First-principles data

compound; symmetry; case; functional; remark; result; experiment
Hf1 O4 Sn1; P4/mmm, tetragonal; P = 12 GPa; DFT (PBEsol); -; volume 10.4 Å³ per atom; -
WN; P63mc; -; DFT (PBEsol); -; "density of states within about 0.2 eV of the Fermi level 0.669 states/eV per atom; mean Fermi velocity 4.051 10⁵ m/s"; -
MnHg2Te3; Cm; +3% shear strain between [010] and [001]; DFT-LDA; -; "largest spin moment on one atom 3.843 μB; energy relative to the unstrained cell 1.002 meV/atom; shear stress 0.341 GPa"; -
Al4 Co1 Pt1 Ru2; P4/mmm, tetragonal; -; MACE-MPA-0 (machine-learned potential); -; formation energy -0.77 eV per atom; -
Mo2 S8 Ta1 W1; Pmm2, orthorhombic; -; DFT-LDA; doubtful: it includes the strain energy of another functional's geometry; formation energy -1.10 eV per atom; -
RuCo2Si6; I4/mmm; -; DFT-LDA; -; density of states within about 0.2 eV of the Fermi level 0.404 states/eV per atom; -
O6 Sc2 Sr1 Zr1; P2₁/c, monoclinic; -; DFT (PBEsol); -; theoretical band gap 3.03 eV; -
MgZn2HgSe4; Pmm2; +0.5% biaxial strain in the (001) plane; DFT (PBE); -; lowest optical phonon at the zone centre (negative if imaginary) 28.10 cm⁻¹; -
Ag1 Al1 O8 Pt3; R3m, rhombohedral; (0001)-plane biaxial strain: +2%; DFT (PBE); doubtful; hole mass (harmonic mean over directions) 4.410 m_e; -
Se2 Zr1; P3̄m1, trigonal; under uniaxial strain of -1% in the [11̄00] direction; LAK; -; theoretical band gap 0.39 eV; unstrained Se2 Zr1 (P-3m1): band gap = 1.18 eV
Ni3 Pd3 Rb4 S8; C2, monoclinic; -; DFT (PBEsol); doubtful; electron effective mass 1.09 electron masses; -
N3 Nb1 Ta2; P3, trigonal; -; SevenNet-0 (machine-learned potential); -; "elastic constant C44 103.8 GPa; Poisson's ratio (Hill average) 0.373; longitudinal speed of sound in a polycrystal 5.802 km/s; transverse speed of sound in a polycrystal 2.607 km/s; elastic Debye temperature 386.6 K"; -
Mg2CaHgSe4; R3m; -; SevenNet-l3i5 (machine-learned potential); -; "elastic constant C11 78.68 GPa; elastic constant C12 53.38 GPa; elastic constant C13 40.26 GPa; elastic constant C33 96.14 GPa; elastic constant C44 -148.0 GPa"; -
Cd4 S1 Se1 Te2; Pmm2, orthorhombic; -; PET-MAD-S 1.6 (machine-learned potential); -; formation energy -0.53 eV per atom; -
NbNiSi4; R-3m; -; PET-OMat-S (machine-learned potential); -; formation energy -0.28 eV per atom; -
Cu5 Ni1; P6̄m2, hexagonal; -; DFT (PBE); -; formation energy 0.01 eV per atom; -
Ba2 Fe1 O6 Sn1; Fm3̄m, cubic; -; PET-OMat-S (machine-learned potential); -; "shear modulus (Hill average) 62.06 GPa; Young's modulus (Hill average) 156.8 GPa; energy relative to the P4/mmm structure 7.81 meV/atom; Poisson's ratio (Hill average) 0.264; longitudinal speed of sound in a polycrystal 5.479 km/s; transverse speed of sound in a polycrystal 3.104 km/s"; -
Al1 Sb1; P6₃/mmc, hexagonal; -; SevenNet-0 (machine-learned potential); -; formation energy 0.01 eV per atom; Al1 Sb1 (zincblende, F-43m): formation enthalpy = -0.26 eV/atom (300 K)
O3-NaRhO₂; R3̄m, rhombohedral; +1.5% biaxial strain parallel to (0001), zero out-of-plane strain; DFT (PBEsol); without LO-TO splitting; highest zone-center phonon 496 cm⁻¹; -
trigonal LiNbO₃; -; (0001)-plane biaxial strain: +1.5%; HSE06@PBE; -; theoretical band gap 5.42 eV; unstrained LiNbO3 (R3c): optical gap = 3.8 eV (single crystal, onset of fundamental absorption, approximate)
Ir1 Ni3 Si4; Pm, monoclinic; +1.5% biaxial strain parallel to (010), zero out-of-plane strain; DFT (PBEsol); -; "density of states within about 0.2 eV of the Fermi level 0.275 states/eV per atom; energy relative to the unstrained cell 6.844 meV/atom; mean in-plane stress, positive in tension 5.738 GPa"; -
beta1-Ni₃Si; -; -; DFT (r2SCAN); doubtful: it includes the strain energy of another functional's geometry; formation energy -0.44 eV per atom; formation enthalpy = -35.5 kcal/mol (298 K)
Pt1 S4 Zr1; C2/m, monoclinic; under uniaxial strain of -1.6% in the [001] direction; rVV10; -; "longest distance from Zr to its first shell of neighbours 2.589 Å; mean transverse strain 0.543 %"; -
SnSi2; I-4m2; -2.25% biaxial strain in the (001) plane; DFT (PBEsol); -; strain normal to the (001) plane 1.942 %; -
Cu1 Sn4; Ccce, orthorhombic; (010)-plane biaxial strain: +1.5%; DFT (r2SCAN); doubtful; "density of states within about 0.2 eV of the Fermi level 0.422 states/eV per atom; energy relative to the unstrained cell 4.662 meV/atom"; -
As1 Ga1 In1 Sb1; P3m1, trigonal; -; RPBE; -; theoretical band gap 0.00 eV; -
Sr2VSbO6; P4/mmm; -; PET-OMat-S (machine-learned potential); -; lowest optical phonon at the zone centre (negative if imaginary) -131.8 cm⁻¹; -
As3 Cd2 Cs5; I4/mmm, tetragonal; -; PET-OMat-S (machine-learned potential); -; formation energy -0.16 eV per atom; -
aragonite-type BaCO₃; -; -; rSCAN; doubtful; hole mass (harmonic mean over directions) 3.309 m_e; -
Fe3 Mn1; P4/mmm, tetragonal; (100)-plane biaxial strain: +1%; MEAM (force field); -; volume 12.0 Å³ per atom; -
Si1 Sn1; Pmma, orthorhombic; -3.6% biaxial strain parallel to (100), zero out-of-plane strain; GFN1-xTB (tight binding); without LO-TO splitting; highest zone-center phonon 535 cm⁻¹; -
Li2ZnGeO4; C2/m; -; HSE06@PBE; -; theoretical band gap 4.51 eV; -